{"compound": "yttrium platinum antimonide (YPtSb)", "space_group": "F-43m", "method": "DFT-r2SCAN", "volume [Å³/atom]": 23.8, "experimental value": "volume 23.05 Å³/atom (diffraction)"}
{"compound": "potassium tantalate (KTaO3)", "space_group": "Pm-3m", "system": "+1.5% biaxial strain in the (001) plane", "method": "DFT (LDA)", "computed band gap [eV]": 1.98, "experimental value": "KTaO3 (Pm-3m): band gap 3.5 eV (n-type)"}